## La3YO (lanthanum yttrium oxide) (Pm-3m, #221), at 1 GPa
SCAN+rVV10 results
volume per atom: 27 Å3/atom

## ordered Zn0.8Hg0.2O (I4/m, #87)
DFT-PBEsol results
volume per atom: 11 Å3/atom

## IrZn2Ge (iridium zinc germanide) (P63/mmc, #194)
SevenNet-l3i5 (machine-learned potential) results
volume per atom: 16 Å3/atom

## orthorhombic lanthanum yttriate, at 3 GPa
DFT-r2SCAN results
volume per atom: 15 Å3/atom

## zincblende Si0.5Ge0.5
DFT-PBEsol results
volume per atom: 21 Å3/atom

## tetragonal lead titanium oxide
SevenNet-0 (machine-learned potential) results
remark: doubtful: it relaxed to a cell whose proportions differ from the given one's by over 8%
volume per atom: 14 Å3/atom
lab value: volume = 12.63 Å³/atom (diffraction)

## Nb2VWAl2 intermetallic (C2/m, #12)
DFT-HSE06 results
volume per atom: 16 Å3/atom

## cubic cadmium(II) telluride, -1.6% uniaxial strain along [110]
DFT-r2SCAN results
volume per atom: 35 Å3/atom
lab value: unstrained CdTe (F-43m): volume = 34.01 Å³/atom (diffraction)

## rhombohedral potassium niobium oxide, +3% uniaxial strain along [11-20]
DFT (LDA) results
volume per atom: 13 Å3/atom
lab value: unstrained KNbO3 (P4mm): volume = 12.98 Å³/atom (diffraction)

## Sn2PtS6 (P-3m1)
DFT (LDA) results
volume per atom: 20 Å3/atom

## WNbCu3Al3 (P4mm)
DFT-HSE06 results
volume per atom: 14 Å3/atom

## ordered Rb0.8Cs0.2H (R-3m, #166)
PET-MAD-S 1.6 (machine-learned potential) results
volume per atom: 28 Å3/atom